Calculated properties

monoclinic C₆H₃FeN₂O₅ in C2/c was studied in r2SCAN+SOC, where its magnetocrystalline anisotropy energy per unit volume equals 0.022 MJ/m³ and its MAE equals 0.023 meV per magnetic atom.
cubic F₂Sr was studied in LAK, where its effective isotropic shear modulus μ equals 35.6 GPa. In experiments on F2Sr (Fm-3m), the shear modulus is 35 GPa (298 K, ultrasonic pulse superposition).
TaN/Ge(110) was studied in r²SCAN, where its interface energy per unit area equals 1.06 J m⁻².
rhombohedral Ca-Pd-Al compound Ca₂PdAl in R3m was studied in r2SCAN+rVV10, where its Ca 3d projected DOS at the Fermi level (states/eV per Ca atom) equals 0.40, its Pd 4d projected DOS at the Fermi level (states/eV per Pd atom) equals 0.15 and its Al 3p projected DOS at the Fermi level (states/eV per Al atom) equals 0.86.
A copper interstitial defect in monoclinic O₃W in P2₁/c was studied in r2SCAN with HSE06 band edges (remark: further charges may be stable), where its (1+/2+) double donor level below the conduction band equals 0.46 eV.
The aluminum self-interstitial in hexagonal Al₂BaO₄ in P6₃ (under the most favorable growth conditions for the defect) was studied in r2SCAN with HSE06 band edges (remark: further charges may be stable), where its ΔE_f(q = +1) with the Fermi energy at the VBM equals -1.00 eV.
LaFe in Fmmm was studied in r2SCAN+SOC, where its magnetocrystalline anisotropy energy per unit volume equals 0.13 MJ/m³ and its MAE equals 0.044 meV per magnetic atom.
Within HSE06+SOC, negative charge carriers (e⁻) in half-Heusler BiRhTi is found to have a maximum power factor divided by relaxation time at 300 K of 21 ×10¹⁰ W/(m K² s), a maximum power factor divided by relaxation time at 600 K of 45 ×10¹⁰ W/(m K² s) and a maximum power factor divided by relaxation time at 900 K of 60 ×10¹⁰ W/(m K² s).